[r²SCAN] Pt5SeZn (P4/mmm): D(E) averaged from about 0.2 eV below to about 0.2 eV above E_F = 0.362 states/eV per atom
[HISS] BrF5 (Cmc2_1), at 4.5 GPa: computed band-gap energy = 5.62 eV
[r²SCAN] CGe3Si3Sn (Pmm2): ΔE_f = 0.18 eV/atom
[SCAN] BeZn2STe2 (P63mc): harmonic average of the effective mass of holes over crystal directions = 0.301 m_e
[Stillinger-Weber (force field)] HgS5Zn4 (I-4), biaxially strained by +1.6% in the (001) plane: atomic volume = 21.0 Å³/atom
[PET-OMat-S (machine-learned potential)] Ti4NiPd (P4/mmm): atomic volume = 15.4 Å³/atom
[GGA-PBEsol] Sr4SbBr5 (C2/m): θ_D from elastic constants = 147.6 K
[r²SCAN+D3(BJ)] AsF3 (Pna2_1), at 4.5 GPa: computed band-gap energy = 5.53 eV
[BEEF-vdW] SrPbSO6 (P312): lowest q = 0 optical phonon frequency ν_opt (minus sign if imaginary) = 66.60 1/cm
[r²SCAN] LaRu2Si2N (I4/mmm), +1.5% uniaxial strain along [110] (remark: without LO-TO splitting): maximum zone-center phonon frequency (no LO-TO splitting) = 975 1/cm
[LC-ωPBE] Al4GaNPAs3 (Cm): computed band-gap energy = 5.68 eV
[GGA-PBEsol] fluorite-type Cl2Sr, biaxially strained by +1.2% in the (111) plane: lowest q = 0 optical phonon frequency ν_opt (minus sign if imaginary) = 133.5 1/cm, average lattice thermal conductivity at room temperature = 2.462 W/(m·K), κ_L (⊥ c, 300 K) = 2.374 W/(m·K), lattice thermal conductivity in the c direction at room temperature = 2.637 W/(m·K), lattice thermal conductivity (κ_xx + κ_yy + κ_zz)/3 at room temperature with one isotope per element = 2.477 W/(m·K); vs experiment: unstrained Cl2Sr (Fm-3m): thermal conductivity 2.3 W/(m K) (300 K), thermal conductivity 2.2074 W/(m K) (ceramic, 299.01 K, 99% dense, hot pressed with 3 vol% TiO2, corrected for radiation and TiO2, radial heat flow)
[PET-OMat-S (machine-learned potential)] HfTiMoZn (P4mm): lowest q = 0 optical phonon frequency ν_opt (minus sign if imaginary) = 97.13 1/cm
[Stillinger-Weber (force field)] Cd6S2Se3Te (P3m1): elastic stiffness constant C44 = 28.89 GPa, Poisson's ratio (Voigt–Reuss–Hill average) = 0.258, v_L (polycrystal) = 4.126 km s⁻¹, S-wave velocity of the polycrystalline material = 2.356 km s⁻¹, θ_D from elastic constants = 257.8 K
[r²SCAN] LuNb2O8Sc (I-4m2) (remark: without LO-TO splitting): maximum zone-center phonon frequency (no LO-TO splitting) = 937 1/cm
[r²SCAN] K2PbSb2Sn (P3m1), lattice fixed to that of K2PbSnAs2: lowest q = 0 optical phonon frequency ν_opt (minus sign if imaginary) = 38.69 1/cm
[r²SCAN] BaSrSeSO8 (P3m1), -1% biaxial strain in the (10-10) plane: lattice parameter c = 7.955 Å, calculated density = 3.634 g cm⁻³, mean nearest-neighbour (NN) spacing = 1.735 Å, shortest bond length from Se to its first coordination sphere = 1.638 Å, distance from Se to its farthest first-shell neighbor = 1.642 Å, relative change in the (10-10) interplanar spacing = 1.207 %
[GGA-PBEsol] AsGaInP (P-4m2), -1.5% strain applied along the [001] axis: atomic volume = 23.8 Å³/atom
[LAK] AgH6K2Rh (P-3m1): electron effective mass = 0.63 m_e
[rVV10] Sc2GeTe4 (R-3m): ΔE_f = -0.25 eV/atom
[GGA-PBEsol] AlGa3O8Ti (Cm): lowest q = 0 optical phonon frequency ν_opt (minus sign if imaginary) = 71.66 1/cm, average electronic part of the relative permittivity = 4.302, long-wavelength refractive index n_∞ averaged over polarisation directions = 2.074
[MS-B86bl] BaCd2AuZn (I4mm): D(E) averaged from about 0.2 eV below to about 0.2 eV above E_F = 0.606 states/eV per atom
[HSE] MnGa2S4 (P-3m1) (remark: not the ground state; doubtful: it includes the strain energy of another functional's geometry): ΔE_f = -0.90 eV/atom
[AM05] AlCuSe4Sn (I-4): ΔE_f = -0.45 eV/atom